First-principles data

With PBEsol, we obtain for NiCo₄Si₁₀ (space group I4/m) an average volume per atom of 13 Å³ per atom.
Calculations on MnNi (space group P6̄m2) with WC (remark: not the ground state; doubtful) yield an average volume per atom of 10 Å³ per atom. Measurements on MnNi (P4/mmm) find a volume of 11.89 Å³/atom (diffraction).
Calculations on ordered Zn₀.₅Cd₀.₅SnO₃ (space group R3) with MACE-MPA-0 (machine-learned potential) yield an average volume per atom of 13 Å³ per atom.
Calculations on SnC (space group R-3m) with PBE yield an average volume per atom of 17 Å³ per atom.
With PBE, we obtain for NiPdPtCo (space group Pmmm) an average volume per atom of 13 Å³ per atom.
With r2SCAN, we obtain for indium (In) (space group Im3̄m) an average volume per atom of 27 Å³ per atom. Experimentally, In (I4/mmm) has a volume of 26.02 Å³/atom (diffraction).
With MACE-MPA-0 (machine-learned potential), we obtain for PbSn₂Si (space group R3m) (-1% axial strain in the [0001] direction) an average volume per atom of 33 Å³ per atom.
Calculations on C5Si (space group P3m1) (-1.5% biaxial strain in the (0001) plane) with PBEsol yield an average volume per atom of 7 Å³ per atom.